Computed values

We ran HSE06 on Sr3(BO3)2 (space group Pnnm) and found that its calculated least direct gap is 5.30 eV and its calculated band gap with spin-orbit coupling is 5.30 eV.

When La4Ir6O19 (space group I23) is calculated with r2SCAN, the calculated least direct gap is 0.26 eV.

We ran HSE06 on double perovskite Ba2InNbO6 and found that its calculated least direct gap is 5.17 eV.

We ran HSE06 on PrZnSbO (space group P4/nmm) (remark: 4f levels left out) and found that its calculated least direct gap is 0.75 eV.

We ran HSE06 on NaNb3O6 (space group Immm) and found that its calculated least direct gap is 0.76 eV.

When orthorhombic ZnGeN2 is calculated with HSE06, the calculated least direct gap is 3.30 eV and the calculated band gap with spin-orbit coupling is 3.30 eV. Experimentally, it has a band gap of 3.2 eV and a band gap of 3.4 eV (beta-NaFeO2-type orthorhombic, powder, UV-vis diffuse reflectance).

When CuTi2O5 (space group C2/c) is calculated with r2SCAN+U, the calculated least direct gap is 2.01 eV.

When La2Hf2O7 pyrochlore is calculated with r2SCAN+rVV10, the calculated least direct gap is 4.84 eV.